Q: What does r2SCAN+D3(BJ) give for rhombohedral AlSiS (R-3m) (-0.75% equibiaxial strain in (0001))?
A: The theoretical minimum direct energy gap is 1.949 eV.

Task: estimate the LDA result for Pb7Se6Te (R3m).
Answer: theoretical minimum direct energy gap 1.071 eV

Q: What does GW (G0W0 from r2SCAN) give for monoclinic Cd<sub>4</sub>Hg<sub>2</sub>S<sub>3</sub>TeSe<sub>2</sub> (Cm) (under biaxial strain of -3.6% in the (001) plane, other dimensions fixed)?
A: The theoretical minimum direct energy gap is 0.753 eV.

Task: estimate the DD-RSH-CAM result for tetragonal LiBGeO<sub>4</sub> (I-4).
Answer: theoretical minimum direct energy gap 9.499 eV

Q: What does DD-r2SCANH give for trigonal SrSc<sub>2</sub>TiO<sub>6</sub> (P-3m1) (constrained to the SrSc<sub>2</sub>HfO<sub>6</sub> lattice)?
A: The theoretical minimum direct energy gap is 3.996 eV.

Q: What does PBE0 give for tetragonal SrAgSCl (P4/nmm) (uniaxial strain ε = -1.2% along [001])?
A: The theoretical minimum direct energy gap is 2.875 eV.

Q: What does HISS+SOC give for rhombohedral BeCd<sub>2</sub>ZnSe<sub>4</sub> (R3m) (constrained to the BeCd<sub>2</sub>ZnS<sub>4</sub> lattice)?
A: The theoretical minimum direct energy gap is 2.473 eV.

Q: What does HSE06 give for orthorhombic HfSi<sub>2</sub>GeO<sub>8</sub> (Cmm2)?
A: The theoretical minimum direct energy gap is 4.664 eV.

Task: estimate the HSE06 result for monoclinic Cd<sub>2</sub>HfO<sub>4</sub> (C2/m) (+2.25% equibiaxial strain in (001)).
Answer: theoretical minimum direct energy gap 3.172 eV, E<sub>strained</sub> − E<sub>unstrained</sub> 3.642 meV per atom and average in-plane stress (tensile positive) 1.578 GPa

Q: What does HSE06 give for tetragonal Cs<sub>2</sub>HgSe<sub>2</sub> (I4/mmm)?
A: The theoretical minimum direct energy gap is 2.723 eV.
Experiment gives Cs2HgSe2 (Pbam) a band gap of 2.9 eV (powder, diffuse reflectance).

Q: What does GW (G0W0 from PBE) give for trigonal CsYHgBr<sub>6</sub> (P312)?
A: The theoretical minimum direct energy gap is 3.983 eV.

Q: What does mBJ give for hexagonal BaIn<sub>2</sub>O<sub>4</sub> (P6<sub>3</sub>22)?
A: The theoretical minimum direct energy gap is 3.255 eV.
In experiments on BaIn2O4 (monoclinic, P21/c), the band gap is 2.8 eV (powder, diffuse reflectance).